| crystal | symmetry | case | experiment | theory | result |
|---|---|---|---|---|---|
| Co3Ti2O8 | Imm2, #44 | - | - | r2SCAN+rVV10 | maximum atomic magnetic moment μ_max 2.40 μB; μ_0M_s 0.00 T; min(E_non-FM) − EFM -9 meV per magnetic atom |
| Na2Co3Al2O9 | C2/m, #12 | - | - | r2SCAN+U | ΔHf -1.96 eV/atom |
| PdNb2S6 | C2/m | - | - | HSE06 | calculated band-gap energy 0.00 eV |
| Cs2NaTmO3 | C2/m, #12 | - | - | r2SCAN | average volume per atom 22.0 Å³ per atom |
| Pt2AgAu | R-3m | - | - | r2SCAN+rVV10 | average volume per atom 15.9 Å³ per atom |
| Th2Ru3Ir3B4 | P6/mmm, #191 | - | - | r2SCAN | ΔHf -0.68 eV/atom |
| WReB7 | P-3m1, #164 | - | - | r2SCAN | magnetization M 0.00 Bohr magnetons per atom |
| orthorhombic perovskite scandium chromite | - | - | - | r2SCAN+U | magnetization M 0.00 Bohr magnetons per atom |
| FeThI5Br | P1, #1 | - | - | r2SCAN+U | D_calc 4.75 g/cc; signed distance to the hull of all other phases (positive above) 62 meV/atom |
| Mg2Cd2O3(OH)2 | P-3m1, #164 | - | - | r2SCAN+rVV10 | bulk modulus B 97 GPa |
| FeCr2O4 (iron chromite) | I4_1/amd, #141 | - | FeCr2O4 (chromite, spinel, Fd-3m): density = 5.09 g/cm³ (X-ray density) | r2SCAN+U | D_calc 5.02 g/cc; signed distance to the hull of all other phases (positive above) -49 meV/atom |
| orthorhombic BiSbSe3 | Pnma, #62 | - | - | r2SCAN+rVV10 | D_calc 6.73 g/cc; signed distance to the hull of all other phases (positive above) 5 meV/atom; energy of cohesion 3.05 eV/atom |
| OsBi4I2 | I4/m, #87 | - | - | r2SCAN+rVV10 | D_calc 8.76 g/cc; signed distance to the hull of all other phases (positive above) 83 meV/atom; energy of cohesion 3.21 eV/atom |
| BaSr2RuO6 | P21 | - | - | r2SCAN | ΔHf -2.33 eV/atom |
| SrCuScTe3 | Cmcm, #63 | - | - | HSEsol | average volume per atom 27.0 Å³ per atom |
| CrTiV3N5 | Amm2, #38 | - | - | PBE | calculated band-gap energy 0.00 eV |
| Mg(N3)2 (magnesium azide) | P2/m, #10 | - | - | a fit to the RPA's screening (on r2SCAN's bands) | reciprocal screening length 1.26 Å⁻¹ |
| AlPO4 (aluminum phosphate) | I-4, #82 | - | AlPO4 (phase not stated): formation enthalpy = -1733.8 kJ/mol (single crystal, 298 K) | r2SCAN | ΔHf -2.85 eV/atom |
| orthorhombic copper monotelluride | - | - | - | r2SCAN+rVV10 | calculated band-gap energy 0.00 eV |
| Rb2AlCrF6 | Fm-3m, #225 | - | - | r2SCAN+U | magnetization M 0.50 Bohr magnetons per atom |
| TlTiF5 | Imma, #74 | - | - | r2SCAN | calculated minimum direct energy gap 4.28 eV |
| ZrTiF6 | Fm-3m, #225 | - | - | r2SCAN | D_calc 3.04 g/cc; signed distance to the hull of all other phases (positive above) 42 meV/atom; energy of cohesion 5.67 eV/atom |
| ScTiTaB6 | P-6m2, #187 | - | - | PBE | D_calc 6.83 g/cc; signed distance to the hull of all other phases (positive above) -73 meV/atom; energy of cohesion 7.06 eV/atom; density of states at the Fermi energy 0.11 per eV per atom |
| LaCuSe2 | P21/c | - | volume = 23.06 Å³/atom (diffraction) | HSEsol | average volume per atom 22.6 Å³ per atom |
| Fe3Se4 (triiron tetraselenide) | I-42m, #121 | - | - | HSE06 | calculated minimum direct energy gap 1.82 eV |
| CoRh9 | C2/m, #12 | transition: Néel | - | PBE force theorem, mean field | MFA Néel temperature from force-theorem Jij 159 K |
| TlBiF4 | P4/mmm, #123 | - | - | DD-r2SCANH with spin-orbit coupling | calculated band-gap energy 5.39 eV |
| PbYCl5 | P2_12_12_1, #19 | - | - | r2SCAN+rVV10 | ΔHf -2.16 eV/atom |
| Sr3Co2O4Cl2 | I4/mmm, #139 | - | - | r2SCAN+U | ΔHf -2.35 eV/atom |
| GaSe (gallium selenide) | C2/m, #12 | - | - | HSE06+D3 | magnetization M 0.00 Bohr magnetons per atom |
| simple cubic phosphorus | - | - | P (phase not stated): cohesive energy = 79.2 kcal/mol (298 K); P (yellow (white) phosphorus, I-43m): density = 1.82 g/cm³ (293 K) | PBE | D_calc 3.51 g/cc; signed distance to the hull of all other phases (positive above) 129 meV/atom; energy of cohesion 3.38 eV/atom; density of states at the Fermi energy 0.32 per eV per atom |
| ZrI2 (zirconium diiodide) | C2/m, #12 | - | ZrI2 (phase not stated): formation enthalpy = -62 kcal/mol (298 K) | r2SCAN+D3 | ΔHf -0.95 eV/atom |